Computed values

Al2Ga (I4/mmm, no. 139) by LDA -> computed E_gap 0.0 eV
CoLaMn (Imma, no. 74), (001) biaxial strain, ε = +1.5% by LDA (VWN) -> computed E_gap 0.0 eV
cuprous chromite (C2/m, no. 12), under an applied pressure of 10 GPa by PBEsol -> computed E_gap 1.0 eV [measured: CuCrO2 (R-3m) at ambient pressure: band gap 3.2 eV]
GaN2Sc (P3m1, no. 156), (11-20) biaxial strain, ε = +2% by PBE -> computed E_gap 1.9 eV
ClTeTl, two-dimensional crystal by PBE+D3(BJ) -> computed E_gap 1.1 eV
Al2MgS2Se2 (I41md, no. 109) by SCAN -> computed E_gap 2.2 eV
TaAs (I41md), -1.5% biaxial strain in the (001) plane by HSE03 -> computed E_gap 0.0 eV
Al3Cu2In (Fmm2, no. 42), [001]–[010] shear strain: +1.5% by AM05 -> computed E_gap 0.0 eV
MoReS8W2 (P3m1, no. 156), under uniaxial strain of -2.4% in the [11-20] direction by PBE+D3(BJ) -> computed E_gap 0.0 eV
Cu2GaSe4V (I-4, no. 82) by PBEsol -> computed E_gap 0.3 eV
rock-salt magnesia, under an applied pressure of 3 GPa by PBE+D3 -> computed E_gap 4.9 eV [measured: MgO (Fm-3m) at ambient pressure: band gap 7.8 eV (direct)]
α-BiBO by HSE06@PBE -> computed E_gap 5.3 eV [measured: band gap 4.55 eV (single crystal)]